DFT results

| Formula | Symmetry | System | Theory | Remark | Result | measured |
|---|---|---|---|---|---|---|
| GeSb2Se4 | R3m | sheet, 1 layer | rev-vdW-DF2 | doubtful: the gap is so narrow that the bands may be crossed or inverted | calculated band gap 0.1 eV | - |
| FeMnNi2(110) surface | P4/mmm | 3.7 Å film | DFT (LDA) | - | work function φ 4.5 eV | - |
| CeOPRu(100) surface | P4/nmm | 6.0 Å film | DFT (PBE) | - | work function φ 3.7 eV | - |
| N2TaTi(10-10) surface | P-3m1 | 5.1 Å film | DFT (PBE) | - | surface formation energy 1.8 J m-2 | - |
| CoFe | - | (001) film, about 8 Å thick ({110} on the underlying cubic axes), with Mn for the outermost Fe | DFT (PBEsol) | - | average nearest-neighbor distance ⟨d_NN⟩ 2.372 Å; distance between the outermost atomic planes 6.178 Å; d_NN between a substituted site and the rest of the film 2.428 Å | - |
| CoNiRu(100) surface | P21/m | 8.7 Å film | DFT (PBEsol) | - | average nearest-neighbor distance ⟨d_NN⟩ 2.439 Å; film thickness (nucleus to nucleus) 7.702 Å; shortest interatomic distance 2.417 Å | - |
| CdZn2S2Se | Imm2 | (100) surface, 8.0 Å film | HSE06@PBE | - | calculated minimum direct band gap 2.799 eV | - |
| BaSrAl8 | C2/m | - | DFT (PBE) | - | electronic density of states near the Fermi level (within about 0.4 eV) 0.287 states/eV per atom | - |
| KScO2 | R-3m | (11-20) surface, 4.8 Å film | DFT (LDA) | - | ionization potential (IP) 4.0 eV | - |
| BiPTa2O4S4 | Cm | sheet, 2 layers | hybrid DFT (HSE06) | - | calculated band gap 2.8 eV | - |
| GeSb2Te4 (GST-124) | - | Ge-site In in a sheet, 1 in 4 | DFT (PBEsol) | doubtful | substitutional energy -0.1 eV | - |
| zinc-blende Si0.5Ge0.5 | - | - | DFT (PBEsol) | - | atomic volume 21 Å3/atom | - |
| Ba2HfPbO6 | P4/mmm | - | DFT (PBEsol) | - | a-axis lattice constant 4.220 Å; cell length c 8.420 Å; mass density 8.377 g/cc; average nearest-neighbor distance ⟨d_NN⟩ 2.260 Å; average distance from Hf to its 6 nearest neighbors 2.087 Å | - |
| TaC | F-43m | - | rev-vdW-DF2 | doubtful: it includes the strain energy of another functional's geometry | E_f -0.1 eV/atom | TaC (phase not stated): formation enthalpy -144.1 kJ/mol (single crystal, 298.15 K, extrapolated to x = 1 from TaC_x data, oxygen bomb calorimetry) |
| ordered Sn0.25Ge0.25Si0.5O2 | Cmm2 | - | MACE-MPA-0 (machine-learned potential) | - | Voigt–Reuss–Hill shear modulus 144.2 GPa; modulus of elasticity (Hill average) 357.6 GPa; VRH Poisson's ratio 0.240 | - |
| GeSi5 | P3m1 | (11-20) surface, 3.9 Å film, hydrogen-capped | HSE06@PBE | - | calculated minimum direct band gap 2.846 eV | - |
| MgZnTe2 | R3m | (11-20) surface, 8.8 Å film | HSE06@PBE | - | ionization potential (IP) 6.0 eV | - |
| CsRbO2 | Imm2 | (100) surface, 6.3 Å film | HSE06@PBE | - | ionization potential (IP) 3.2 eV | - |
| AgGeLi2(110) surface | Fm-3m | 4.4 Å film | DFT (r2SCAN) | - | work function φ 3.2 eV | - |
| CoNi3Si4 | Pm | Ge substituting for Si (site 3 of 4), 1 in 16 | MACE-MPA-0 (machine-learned potential) | - | substitutional energy 0.5 eV | - |
| ordered Cs0.5Rb0.5H | P4/mmm | - | r2SCAN+D3(BJ) | - | mixing energy relative to CsH and RbH in the Fm-3m structure 13.72 meV per atom | - |
| Al2CuRh(110) surface | P4/mmm | 4.2 Å film | DFT (PBEsol) | - | work function φ 4.8 eV | - |
| Si2CGe | P3m1 | (11-20) surface, 6.9 Å film | DFT (PBEsol) | - | E_vac − E_CBM 4.5 eV | - |
| SSeSn | Cm | two-dimensional crystal, 2 layers | PBE+D3(BJ) | - | calculated minimum direct band gap 0.786 eV | - |
| CrS4Ti | P2/m | two-dimensional crystal, 2 layers | DFT (r2SCAN) | - | electronic density of states near the Fermi level (within about 0.2 eV) 0.306 states/eV per atom; spin polarization near the Fermi level 65.45 %; highest spin magnetic moment among all atomic sites 2.580 μ_B | - |
| orthorhombic TiNiSi | Pnma | (001) surface, 13.9 Å film | DFT (PBEsol) | - | surface formation energy 2.9 J m-2 | - |
| Al2GaN3 | Cmc21 | neutral Ga-on-Al antisite (site 2 of 2), 48-atom cell, from the pure elements | r2SCAN+D3(BJ) | - | E_f 2.0 eV | - |
| GeN4Si2 | Cc | neutral vacant Si site (site 1 of 2), 28-atom cell, from the pure elements | DFT (PBE) | - | E_f 9.7 eV | - |
| HfMo2 | Fd-3m | Sc substituting for Hf, 25% Sc | DFT (PBEsol) | - | electronic density of states near the Fermi level (within about 0.4 eV) 0.672 states/eV per atom | - |
| Lu | P63/mmc | - | DFT (PBE) | - | atomic volume 29 Å3/atom | volume 29.50 Å³/atom (diffraction) |
| C15 Al2Ca | Fd-3m | - | r2SCAN+rVV10 | - | electronic density of states near the Fermi level (within about 0.4 eV) 0.465 states/eV per atom | - |
| ordered Sn0.125Si0.375Ge0.5 | C2 | Si-site In (site 2 of 3), 1 in 12 | DFT (PBEsol) | - | a-axis lattice constant 8.086 Å; unit-cell edge length b 22.87 Å; cell length c 5.684 Å; doped-site bond distance d_avg, averaged over the 4 nearest neighbours 2.588 Å; volume change per atom 1.740 % | - |